Computed values

When MgSiAs2 (I-42d) is measured, the band gap is 1.83 eV. Calculations on MgSiAs2 [Pna21] with GLLB-SC yield a calculated band-gap energy of 2.5 eV. When Pd0.5Co0.5 (alloy) is measured, the band gap is 0 eV (metallic, no gap). With PW91, we obtain for orthorhombic CoPd [Cmmm] a calculated band-gap energy of 0.0 eV. Calculations on Ga5AlN6 [R3] (+0.5% uniaxial strain along [0001]) with r2SCAN yield a calculated band-gap energy of 2.7 eV. Calculations on tetragonal ordered HgS0.5Se0.5 [P-4m2] ((001)-plane biaxial strain: -0.5%) with PBEsol0 yield a calculated band-gap energy of 0.0 eV. With GW (G0W0 from PBE), we obtain for trigonal Al6PAs5 [P3m1] a calculated band-gap energy of 2.0 eV. Calculations on a sheet of ordered W0.5Mo0.5S2 (ε_biax = +2% in plane) with HSE06@PBE yield a calculated band-gap energy of 1.8 eV. Calculations on Al2In2BiAs2Sb [Pmm2] with HSE06 (remark: doubtful: the step to a band edge, which was taken from another method's bands, may not hold here) yield a calculated band-gap energy of 0.0 eV. With LAK, we obtain for Ti3VB4 [Pm] a calculated band-gap energy of 0.0 eV. As measured, unstrained Ta2O5 (phase not stated) has a band gap of 3.9 eV. With HSE06@PBE, we obtain for orthorhombic Ta2O5 [Cmmm] ((100)-plane biaxial strain: -1%) a calculated band-gap energy of 4.0 eV. Calculations on monoclinic PtPdGeSi [Pm] (+2.4% uniaxial strain parallel to [100]) with SCAN yield a calculated band-gap energy of 0.0 eV. Calculations on trigonal Zn5HgTe6 [P3m1] with HSE06@PBE yield a calculated band-gap energy of 1.5 eV. With rev-vdW-DF2, we obtain for tetragonal PbTiO3 [P4mm] a calculated band-gap energy of 1.7 eV. Calculations on a sheet of ordered HfS1.5Se0.5 (uniaxial ΔL/L_0 = +3% along the in-plane direction orthogonal to a shortest lattice vector) with HSE06@PBE yield a calculated band-gap energy of 1.9 eV. Calculations on cubic ZnIn [Pm-3m] with PBEsol yield a calculated band-gap energy of 0.0 eV. With rev-vdW-DF2, we obtain for ZrTi3O8 [P-4m2] (-1.2% biaxial strain in the (110) plane) a calculated band-gap energy of 1.9 eV. Calculations on cubic CsRbTeI6 [F-43m] with HSE06 yield a calculated band-gap energy of 1.8 eV.